DFT-r2SCAN predicts that AuAgNa₆O₂ (P6̄m2) (remark: doubtful) has a reciprocal of the direction-averaged inverse hole effective mass of 2.077 m0.
mBJ gives MgZn3Se4 (Pmm2) a reciprocal of the direction-averaged inverse hole effective mass of 0.473 m0.
LDA (VWN) gives GaAg (R3̄m) a near-Fermi-level density of states (DOS, window half-width ≈ 0.2 eV) of 0.343 states/eV per atom, an average vF of 10.80 10⁵ m/s, a direction-averaged ωp of 9.243 eV, an ab-plane unscreened plasma frequency of 9.816 eV, a c-axis Drude plasma frequency of 7.977 eV and a direction-averaged resistivity scaling figure of merit (ρ0λ) of 7.335 10⁻¹⁶ Ω m².
SevenNet-l3i5 (machine-learned potential) predicts that AlCdGeN₃ (P2₁) has an isotropic shear modulus μ (Hill approximation) of 76.42 GPa, a polycrystalline Young's modulus (Hill) of 197.4 GPa, a highest zone-center phonon frequency of the computed cell of 755.4 cm^-1, a VRH Poisson's ratio of 0.291, a vL (polycrystal) of 6.791 km/s and a vt (polycrystal) of 3.684 km/s.
DFT-HSE06 gives CuSn₂ZrN (P4/mmm) a V/N of 19 Å3/atom.
r²SCAN+rVV10 gives LuNi4Sn (F-43m) a formation energy of -0.4 eV/atom.
DFT-r2SCAN gives InAgTi (P6₃/mmc) a ρ_calc of 8.051 g/cm^3, an average distance from each atom to its closest neighbor of 2.782 Å, a unit-cell edge length a of 4.674 Å, a cell length c of 5.900 Å and an average distance from the Ag site to its 11 nearest neighbors of 2.950 Å.
DFT-PBEsol gives RhCoF₆ (R3̄) a formation energy of -1.6 eV/atom.
PET-OMAD-S (machine-learned potential) gives ordered Hg₀.₂₅Zn₀.₇₅Te (P3m1) a K0 of 46 GPa.
r²SCAN+SOC predicts that Hf2NbRh6Zn3 (Immm) has a near-Fermi-level density of states (DOS, window half-width ≈ 0.4 eV) of 0.419 states/eV per atom.
DFT-PBEsol predicts that ZnCuMg (Pm) has an average first-shell bond length around the Cu site of 2.746 Å.
PET-OMat-S (machine-learned potential) predicts that NiRhPt4Al6 (I4/mmm) has a formation energy of -0.9 eV/atom.
DFT-HSE06 predicts that ordered AuGaTe₁.₅Se₀.₅ (C2) (remark: doubtful: the cell and its end members may not have kept one structure) has a mixing energy relative to AuGaTe₂ and AuGaSe₂ in the I4̄2d structure of 9.073 meV per atom.
DFT-HSE06 gives CaGeO₃ (Pm3̄m) (lattice parameters set to CaSiO₃ values) a calculated minimum direct band gap of 6.066 eV.
vdW-DF3-opt1 predicts that YNbO4 (F-43m) has a V/N of 32 Å3/atom. As measured, YNbO4 (C2/c) has a volume of 12.36 Å³/atom (diffraction).
DFT-HSE06 predicts that Ca4Mg2BiAsSb2 (Pm) has a K0 of 39 GPa.
PET-OMAD-S (machine-learned potential) gives RbLi2InBr5Cl (P1) (at 2 GPa) a V/N of 28 Å3/atom.
DFT-r2SCAN gives Sr2ZnO2Br2 (C2/m) (remark: without LO-TO splitting) a maximum zone-center phonon frequency (no LO-TO splitting) of 696 cm^-1.
DFT-r2SCAN gives HfZrO (P3m1) (+1.2% shear strain between [0001] and [1-100]) an average distance from each atom to its closest neighbor of 2.302 Å, a minimum first-shell coordination distance d_min of Zr of 2.329 Å and a largest Zr–ligand distance in the first coordination shell of 2.348 Å.
DFT-PBEsol predicts that GeSi₂ (I4₁/amd) (biaxially strained by +2.4% in the (001) plane) has a V/N of 21 Å3/atom.
SevenNet-0+D3(BJ) (machine-learned potential) predicts that Cd₃PbSe₃S (Cm) has a formation energy of -0.5 eV/atom.
DFT-r2SCAN predicts that Ge5C3 (R3m) has a near-Fermi-level density of states (DOS, window half-width ≈ 0.2 eV) of 0.138 states/eV per atom.
G0W0+BSE predicts that ordered Ba₀.₅Sr₀.₂₅Ca₀.₂₅S (Cmmm) has a RI at 589 nm (incl. excitons) of 2.237.
vdW-DF-C09 predicts that GaNaSe₂ (R3̄m) has a reciprocal of the direction-averaged inverse hole effective mass of 0.498 m0.
SevenNet-0 (machine-learned potential) predicts that ordered Sn₀.₃Si₀.₇ (I4̄m2) (biaxially strained by -0.5% in the (001) plane) has a min. optical phonon freq. at Γ (imag. as negative) of 37.33 cm^-1.
r²SCAN+D3(BJ)-ATM predicts that Al₃Ag₂CuS₆ (C2) (remark: doubtful: it includes the strain energy of another functional's geometry) has a mixing energy relative to CuAlS₂ and AgAlS₂ in the P4̄m2 structure of 16.85 meV per atom.
DFT-PBEsol predicts that SnIn (C2/m) has a unit-cell edge length a of 5.764 Å, a lattice constant b of 3.315 Å, a cell length c of 5.798 Å, a ρ_calc of 7.433 g/cm^3, an average distance from each atom to its closest neighbor of 3.315 Å and an interaxial angle β in the conventional cell of 109.6 deg.
B3LYP gives PbMgLi₂Se₃S (P1) a V/N of 27 Å3/atom.
DFT-PBEsol predicts that Ba2Cu2SSe2 (C2/m) (remark: doubtful) has a mean high-frequency relative permittivity of 8.725 and a direction-averaged n(0) of 2.954.
DFT-PBEsol gives LaO₂ (Immm) (remark: without LO-TO splitting) a maximum zone-center phonon frequency (no LO-TO splitting) of 885 cm^-1.
r²SCAN+D3(BJ) gives La₄AsPCl₄ (C2/m) a min. optical phonon freq. at Γ (imag. as negative) of 76.73 cm^-1.
WC gives AgLaO (P4/nmm) a calculated band gap Eg of 0.0 eV.